Task: estimate the PBE+U result for Rb2NaNiF6 (No. 225).
Answer: lattice constant a 8.527 angstrom
When Rb2NaNiF6 (Fm-3m) is measured, a = 8.37 Å (powder).

Q: What does PBE give for In2AlNAs2 (No. 156) (at 4.5 GPa)?
A: The lattice constant a is 3.835 angstrom, the unit-cell parameter c is 9.965 angstrom, the calculated density is 5.502 g/cm^3 and the ⟨dNN⟩ is 2.343 angstrom.

Task: estimate the PBE result for TiSi (No. 65).
Answer: lattice constant a 3.642 angstrom, b lattice parameter 4.227 angstrom, unit-cell parameter c 3.802 angstrom, calculated density 4.309 g/cm^3, ⟨dNN⟩ 2.632 angstrom and shortest bond length from Ti to its first coordination sphere 2.632 angstrom
As measured, TiSi (Pnma) has a density of 4.21 g/cm³ (X-ray).

Q: What does r2SCAN+D3(BJ) give for SBr (Aea2)?
A: The lattice constant a is 13.82 angstrom, the b lattice parameter is 6.604 angstrom, the unit-cell parameter c is 5.101 angstrom, the calculated density is 3.196 g/cm^3 and the ⟨dNN⟩ is 2.100 angstrom.
Experimentally, SBr (Aea2) has a = 13.49, b = 6.788, c = 5.245 Å (diffraction, on the paper's own axes).

Task: estimate the PBEsol result for Sr2TiSnO6 (No. 87) (+1.6% uniaxial strain along [001]).
Answer: lattice constant a 5.558 angstrom, unit-cell parameter c 8.158 angstrom, calculated density 5.769 g/cm^3, ⟨dNN⟩ 2.096 angstrom, shortest bond length from Sn to its first coordination sphere 2.048 angstrom and maximum first-shell bond length around tin 2.087 angstrom

Q: What does r2SCAN give for Ca2SrP2O8 (R-3m) (+1.2% uniaxial strain along [0001])?
A: The lattice constant a is 5.266 angstrom, the unit-cell parameter c is 19.28 angstrom, the calculated density is 3.848 g/cm^3, the ⟨dNN⟩ is 1.743 angstrom, the shortest bond length from O to its first coordination sphere is 1.536 angstrom and the maximum first-shell bond length around oxygen is 1.542 angstrom.

Task: estimate the PBEsol result for Ge2N2O (No. 9) (+0.5% uniaxial strain along [010]).
Answer: lattice constant a 9.870 angstrom, b lattice parameter 5.458 angstrom, unit-cell parameter c 5.930 angstrom, calculated density 4.661 g/cm^3, ⟨dNN⟩ 1.814 angstrom and shortest bond length from Ge to its first coordination sphere 1.795 angstrom

Task: estimate the r2SCAN result for Sc2Se3 (No. 62) (+1% biaxial strain in the (100) plane).
Answer: lattice constant a 10.51 angstrom, b lattice parameter 3.824 angstrom, unit-cell parameter c 10.74 angstrom, calculated density 5.029 g/cm^3, ⟨dNN⟩ 2.761 angstrom and shortest bond length from Sc to its first coordination sphere 2.749 angstrom
As measured, unstrained Sc2Se3 (Sc2S3 type, orthorhombic, Fddd) has a density of 4.55 g/cm³ (298 K).